Compound; Symmetry; System; Theory; Remark; Result; experimental value
La₃Al₃N₂O₆; Cm; +2.4% [001] uniaxial strain; PET-OMat-S (machine-learned potential); -; "energy difference ΔE with respect to the unstrained lattice 4.260 meV/atom; axial stress under uniaxial loading (tensile positive) 3.663 GPa"; -
titanium monosilicide; Cmmm; (001)-plane biaxial strain: +4.5%, cell clamped out of plane; DFT-LDA; -; softest optical mode frequency at q = 0 (negative if unstable) 89.16 cm⁻¹; -
SrPbBr₄; P4/nmm; -; rev-vdW-DF2; -; atomic volume 31.8 Å3/atom; -
GeSi2O6; C222; -1% uniaxial strain along [001]; r²SCAN; -; computed minimum direct band gap 5.449 eV; -
TaGeSi; Fdd2; +1.5% uniaxial strain along [100]; PET-OMat-S (machine-learned potential); -; "energy difference ΔE with respect to the unstrained lattice 2.396 meV/atom; axial stress under uniaxial loading (tensile positive) 3.253 GPa"; -
Hf₂VCN₂; P3̄m1; -; SevenNet-0 (machine-learned potential); -; bulk modulus 286 GPa; -
InGaSe2; -; sheet, on the lattice of InGaS2; GGA-PBEsol; doubtful; VBM depth below vacuum 5.60 eV; -
La₃TiAl₂O₉; P4/mmm; -; vdW-DF; -; "D(E) averaged from about 0.4 eV below to about 0.4 eV above EF 0.209 states/eV per atom; spin polarisation in the vicinity of the Fermi level 34.97 %"; -
InZn4VO7; P63/mmc; -; PBE+U; -; E_form -1.92 eV per atom; -
Zr₃Ge₃N₈; R3; -; HSE06@PBE; -; computed Eg 3.37 eV; -
TaZrN₂; P3m1; under 6 GPa; optB88-vdW; -; "D(E) averaged from about 0.2 eV below to about 0.2 eV above EF 0.726 states/eV per atom; mean Fermi speed 2.887 10⁵ m/s"; -
rutile GeO2; P42/mnm; +3% biaxial strain in the (001) plane; GW (G0W0@PBE); -; computed Eg 2.82 eV; unstrained GeO2 (rutile, P42/mnm): band gap 4.68 eV
Ti₂CoCu; P4/mmm; -; DFT-LDA; -; "D(E) averaged from about 0.2 eV below to about 0.2 eV above EF 1.317 states/eV per atom; mean Fermi speed 2.415 10⁵ m/s"; -
VRu2NbO8; Pm; -; r²SCAN; -; "spin polarisation in the vicinity of the Fermi level 23.95 %; highest spin moment of any atom 1.121 μB"; -
GeSi5; C2/m; -; Tersoff (force field); -; atomic volume 20.4 Å3/atom; -
TaTiSi₂; Cmmm; -; DFT-LDA; -; E_form -0.46 eV per atom; -
SrPd; Cmcm; -; GGA-PBE; -; atomic volume 27.8 Å3/atom; -
TiCo₂Pd; P4mm; -; GGA-PBE; without LO-TO splitting; highest-frequency Γ mode without LO–TO splitting 241 cm⁻¹; -
EuGeSb2; P3m1; -; GGA-PBEsol; -; "mean Fermi speed 2.532 10⁵ m/s; highest spin moment of any atom 6.691 μB"; -
antifluorite Li2S; Fm-3m; +1% biaxial strain in the (001) plane; HSE06@PBE; -; computed minimum direct band gap 5.288 eV; -
β-lutetium pyrosilicate; -; -; PET-OMat-S (machine-learned potential); -; atomic volume 12.7 Å3/atom; volume 12.51 Å³/atom (293 K, diffraction)
ZrSi₅C₆; P3m1; -; GFN1-xTB (tight binding); -; elastic stiffness coefficient c44 -53.69 GPa; -
V₂Bi₂Ga₂O₉; Pbam; -; PBE+U; -; E_form -2.16 eV per atom; -
CoPdGe; P4/nmm; -; WC; -; magnetic moment 0.15 μ_B/atom; -
FeRuCo₃Ni₃; P4̄m2; -; GGA-PBE; -; "a 3.600 Å; lattice parameter c 7.051 Å; calculated density 9.262 g/cc; nearest-neighbor distance averaged over all atoms 2.505 Å; shortest Ru–neighbor distance in the first coordination shell 2.534 Å; largest Ru–ligand distance in the first coordination shell 2.549 Å"; -
Co2FeAl; Cmmm; Cmmm order with 67% unlike pairs; MS2; -; "D(E) averaged from about 0.4 eV below to about 0.4 eV above EF 0.261 states/eV per atom; spin polarisation in the vicinity of the Fermi level 59.67 %; highest spin moment of any atom 2.791 μB"; CoFe0.5Al0.5 (Pm-3m): ordered moment 2.68 μB (film, 10 nm, for Fe, 300 K, XMCD sum rules)
ordered GeS₀.₅Se₀.₂₅Te₀.₂₅; C2/m; -; r²SCAN; -; E_form -0.08 eV per atom; -
ordered GaAs₀.₇₅P₀.₂₅; P4̄3m; -; GFN1-xTB (tight binding); without LO-TO splitting; highest-frequency Γ mode without LO–TO splitting 289 cm⁻¹; -
Li₅SbO₅; C2/m; +1.5% [001] uniaxial strain; GGA-PBE; -; computed Eg 2.38 eV; -
olivine magnesium orthosilicate; -; -; r²SCAN; -; reciprocal of the direction-averaged inverse hole effective mass 2.146 mₑ; -
ordered In₀.₂₅Ga₀.₇₅Sb₀.₂₅As₀.₇₅; Pmm2; -; PET-OMAD-S+D3(BJ) (machine-learned potential); -; atomic volume 24.5 Å3/atom; -
MgZn₃Cd₂O₆; Cm; +2% equibiaxial strain in (100); GGA-PBE; -; "largest Cd–ligand distance in the first coordination shell 2.256 Å; perpendicular strain ε⊥ along the (100) normal -2.328 %"; -